Computed values

* BaCu₂GeS₄ (No. 152), +1.6% biaxial (0001) strain at constant perpendicular cell length: r2SCAN meta-GGA (remark: without LO-TO splitting) highest optical phonon frequency at Γ 376 cm^-1
* Ca5VO6 (C2/m), +2% uniaxial strain along [010]: AM05 (remark: not the ground state) net magnetic moment μ 0.25 μ_B/atom
* Ba₃Ti₂O₆ (No. 139): r2SCAN meta-GGA lowest zone-center optical phonon frequency (negative if imaginary) 63.95 cm^-1
* BaAgAsSe3 (P21/m): DFT (PBEsol) (remark: doubtful: the gap is so narrow that the bands may be inverted) CBM effective mass 0.27 m₀
* Nb₄TeS₇ (No. 156): rSCAN (remark: doubtful: it includes the strain energy of another functional's geometry) ΔH_mix relative to NbTe₂ (P3̄m1) and NbS₂ (P3̄m1) 5.075 meV per atom
* NbVB₈ (No. 12): GAM density of states N(E) averaged over approximately EF ± 0.4 eV 0.268 states/eV per atom, highest Γ-point phonon frequency of the simulation cell 974.7 cm^-1
* Hf₂TiRh₃ (No. 123): r2SCAN+SOC E_f -0.84 eV atom⁻¹
* Mo₂CSi (No. 194): mBEEF cell volume per atom 12.6 Å^3/atom
* AuGaS2 (I-42d): DFT (PBEsol) lowest zone-center optical phonon frequency (negative if imaginary) -29.06 cm^-1
* SiS2 (P6322): r2SCAN meta-GGA (remark: without LO-TO splitting) highest optical phonon frequency at Γ 628 cm^-1; vs lab value: SiS2 (bulk chain structure of edge-sharing tetrahedra, Ibam): highest zone-centre phonon 630 cm⁻¹ (Raman)
* Mg₄SeTe₃ (No. 160): MACE-MPA-0 (machine-learned potential) E_f -0.97 eV atom⁻¹
* 1T-SiTe2 (P-3m1): DFT-LDA (remark: without LO-TO splitting) highest optical phonon frequency at Γ 304 cm^-1
* PbHg₃Se₂Te₂ (No. 8): AM05 (remark: doubtful: it includes the strain energy of another functional's geometry) E_f -0.21 eV atom⁻¹
* Ti3Pt (Pm-3n): optB86b-vdW density of states N(E) averaged over approximately EF ± 0.4 eV 1.250 states/eV per atom
* SrSn₂ (No. 164): r2SCAN meta-GGA density of states N(E) averaged over approximately EF ± 0.2 eV 0.069 states/eV per atom, modulus of rigidity (Hill average) 21.34 GPa, Hill-averaged Young's modulus 54.03 GPa, elastic stiffness constant C11 78.85 GPa, elastic stiffness constant C12 29.03 GPa, elastic stiffness constant C13 23.98 GPa
* Ti₃SnC (No. 221): DFT (PBEsol) (remark: without LO-TO splitting) highest optical phonon frequency at Γ 640 cm^-1
* Y₂SeSTe (No. 44): SevenNet-l3i5 (machine-learned potential) cell volume per atom 31.6 Å^3/atom
* HfMoSi (Fmmm): optB88-vdW density of states N(E) averaged over approximately EF ± 0.2 eV 0.731 states/eV per atom
* Cd3HgSTe3 (P3m1), -0.5% uniaxial strain along [11-20]: r2SCAN meta-GGA lattice parameter a 4.526 Å, unit cell dimension c 14.79 Å, ρ_calc 6.052 g/cc, avg. NN distance rNN 2.726 Å, shortest Hg–neighbor distance in the first coordination shell 2.812 Å, longest Hg bond length in the first coordination shell 2.831 Å
* CdSn₂Se₂Te (No. 156), +3% biaxial (0001) strain at constant perpendicular cell length: DFT (PBEsol) (remark: without LO-TO splitting) highest optical phonon frequency at Γ 135 cm^-1
* Sc₂AsTe (No. 194), -1% (0001) biaxial strain: r2SCAN meta-GGA lowest zone-center optical phonon frequency (negative if imaginary) 82.00 cm^-1
* Nb (No. 223): MACE-MPA-0 (machine-learned potential) highest Γ-point phonon frequency of the simulation cell 240.4 cm^-1
* ZnGeAs₂ (No. 160): HSE06 hybrid DFT theoretical band gap Eg 0.00 eV; vs lab value: ZnGeAs2 (chalcopyrite, I-42d): band gap 1.15 eV (300 K)
* PtS₂Cl₂ (No. 12), +1.6% [010] uniaxial strain: r2SCAN+D3(BJ) lowest zone-center optical phonon frequency (negative if imaginary) 103.4 cm^-1
* Tl₂PdHgCl₆ (No. 12), [001]–[010] shear strain: +4.5%: DFT (PBEsol) lowest zone-center optical phonon frequency (negative if imaginary) 23.22 cm^-1, average ε∞ 4.598, zero-frequency electronic refractive index (directional average) 2.144
* VAl (No. 51): RPA@r2SCAN E_f -0.23 eV atom⁻¹
* BaAg2S2 (I4/mmm): PET-OMAD-S (machine-learned potential) incompressibility 61 GPa
* InAsS₄ (No. 82): DFT (PBEsol) CBM effective mass 0.77 m₀
* SnGe₂SiSe₈ (No. 81): DFT (PBEsol) cell volume per atom 27.5 Å^3/atom
* Ti₄C₂GeZn (No. 187), using the Ti₄C₂GeSn cell parameters: r2SCAN meta-GGA theoretical band gap Eg 0.00 eV
* Ca₄GaSb (No. 123): DFT (PBEsol) density of states N(E) averaged over approximately EF ± 0.2 eV 0.424 states/eV per atom, modulus of rigidity (Hill average) 19.31 GPa, Hill-averaged Young's modulus 48.33 GPa, elastic stiffness constant C11 54.42 GPa, elastic stiffness constant C12 27.38 GPa, elastic stiffness constant C13 15.05 GPa
* Hf₃TaO (No. 221), uniaxial [110] strain of +4.5%, laterally clamped: r2SCAN meta-GGA (remark: without LO-TO splitting) highest optical phonon frequency at Γ 465 cm^-1